- tetragonal SnAu5Sb (P4/mmm): r²SCAN N(E) within ~0.2 eV of EF 0.403 states/eV per atom
- tetragonal NiPt4CrP (P4/mmm): PBEsol N(E) within ~0.2 eV of EF 0.880 states/eV per atom, near-EF spin polarization 84.95 %, highest spin moment of any atom 2.734 Bohr magnetons
- hexagonal NiZrMg (P-62m): PBEsol N(E) within ~0.2 eV of EF 0.853 states/eV per atom, Hill-averaged shear modulus GH 29.20 GPa, Young's modulus (Voigt–Reuss–Hill average) 80.40 GPa, elastic tensor component C11 136.8 GPa, elastic tensor component C12 97.16 GPa, elastic tensor component C13 96.47 GPa
- tetragonal Y4Sr4Ba (I4/mmm): PBEsol N(E) within ~0.2 eV of EF 1.824 states/eV per atom
- Na2TaBiSe6 (R-3): LDA N(E) within ~0.2 eV of EF 0.648 states/eV per atom
- tetragonal Mo8Ti (I4/mmm): r²SCAN N(E) within ~0.2 eV of EF 0.493 states/eV per atom, Hill-averaged shear modulus GH 113.8 GPa, Young's modulus (Voigt–Reuss–Hill average) 296.8 GPa, elastic tensor component C11 449.9 GPa, elastic tensor component C12 152.8 GPa, elastic tensor component C13 148.9 GPa
- tetragonal NiUP2 (P4/nmm): PBEsol+SOC N(E) within ~0.2 eV of EF 1.361 states/eV per atom, highest spin moment of any atom 0.911 Bohr magnetons, highest atom-resolved orbital moment mL in absolute value 1.199 Bohr magnetons
- tetragonal AgNiTi4 (P4/mmm), -1% equibiaxial strain in (110): HSEsol N(E) within ~0.2 eV of EF 0.464 states/eV per atom, elastic strain energy 1.972 meV/atom, average in-plane stress (tensile positive) -2.000 GPa
- tetragonal ZnPt2Co (P4mm): PBEsol N(E) within ~0.2 eV of EF 0.725 states/eV per atom, average Fermi velocity 3.955 10⁵ m/s, near-EF spin polarization -46.68 %, highest spin moment of any atom 1.607 Bohr magnetons
- orthorhombic PtYCd2 (Cmcm): GAM N(E) within ~0.2 eV of EF 0.468 states/eV per atom
- orthorhombic Al4NiPtAgCu (Pmmm): rMS-RPBEl N(E) within ~0.2 eV of EF 0.220 states/eV per atom
- L12 TiCo3 (Pm-3m), +1.5% uniaxial strain along [111]: PBEsol (remark: doubtful) N(E) within ~0.2 eV of EF 1.278 states/eV per atom, near-EF spin polarization -50.01 %
- tetragonal Pt2Pb2SSe3 (P4mm): r²SCAN N(E) within ~0.2 eV of EF 0.381 states/eV per atom
- rhombohedral MnFe3Si4 (R3): PBEsol N(E) within ~0.2 eV of EF 0.768 states/eV per atom, near-EF spin polarization -21.46 %, highest spin moment of any atom 0.496 Bohr magnetons
- trigonal Cu8Ag (P-31m): LDA (remark: doubtful) N(E) within ~0.2 eV of EF 0.264 states/eV per atom
- tetragonal NbTa3Zr2N2 (P4mm): N12 N(E) within ~0.2 eV of EF 0.642 states/eV per atom
- monoclinic Sb4AlN3As2 (Cm): PBEsol N(E) within ~0.2 eV of EF 0.177 states/eV per atom
- tetragonal HgZn4SeTe4 (I4mm): r2SCAN+rVV10 N(E) within ~0.2 eV of EF 0.231 states/eV per atom
- orthorhombic AlTi5ZrAs2 (Amm2): vdW-DF-C09 N(E) within ~0.2 eV of EF 0.447 states/eV per atom
- 3R-TaS2 (R3m): MN15-L N(E) within ~0.2 eV of EF 0.754 states/eV per atom, average Fermi velocity 2.661 10⁵ m/s
- rhombohedral RhAgSe2 (R-3m): PBEsol N(E) within ~0.2 eV of EF 0.377 states/eV per atom, average Fermi velocity 3.107 10⁵ m/s
- monoclinic Nb2Ru2C3 (C2/m): r²SCAN N(E) within ~0.2 eV of EF 0.352 states/eV per atom
- Y2Cr2Si3 (C2/m): HSEsol N(E) within ~0.2 eV of EF 0.445 states/eV per atom
- WNi4 (I4/m): HSE06 N(E) within ~0.2 eV of EF 0.515 states/eV per atom, Hill-averaged shear modulus GH 102.9 GPa, Young's modulus (Voigt–Reuss–Hill average) 272.4 GPa, elastic tensor component C11 360.1 GPa, elastic tensor component C12 188.6 GPa, elastic tensor component C13 218.5 GPa; vs lab value: WNi4 (alloy, Fm-3m): Young's modulus = 253 GPa (film, nanoindentation)
- tetragonal Cu2Ni5V (I4/mmm), (001)-plane biaxial strain: +2.4%, cell clamped out of plane: r²SCAN N(E) within ~0.2 eV of EF 0.690 states/eV per atom, elastic strain energy 16.25 meV/atom, average in-plane stress (tensile positive) 9.544 GPa
- CaYLi2Sn2 (P-3m1): PBEsol N(E) within ~0.2 eV of EF 0.446 states/eV per atom, Hill-averaged shear modulus GH 33.72 GPa, Young's modulus (Voigt–Reuss–Hill average) 79.98 GPa, elastic tensor component C11 101.5 GPa, elastic tensor component C12 18.70 GPa, elastic tensor component C13 20.98 GPa
- monoclinic Ga3Co2Mg2 (C2/m), +2% equibiaxial strain in (001): MVS N(E) within ~0.2 eV of EF 0.574 states/eV per atom
- rhombohedral Sn5C4O (R-3m): r2SCAN+D3(BJ)-ATM N(E) within ~0.2 eV of EF 0.189 states/eV per atom
- rhombohedral Pd3Rh2 (R-3m), at 4 GPa: LDA N(E) within ~0.2 eV of EF 1.707 states/eV per atom
- trigonal Ag2SmLiP2 (P-3m1): BEEF-vdW N(E) within ~0.2 eV of EF 1.330 states/eV per atom, near-EF spin polarization 84.01 %, highest spin moment of any atom 5.340 Bohr magnetons
- monoclinic MoWNbS6 (Cm): HSE06 N(E) within ~0.2 eV of EF 0.235 states/eV per atom
- trigonal Al2Mn2Si (P-3m1): HSE06 N(E) within ~0.2 eV of EF 0.344 states/eV per atom, near-EF spin polarization -31.25 %, highest spin moment of any atom 3.646 Bohr magnetons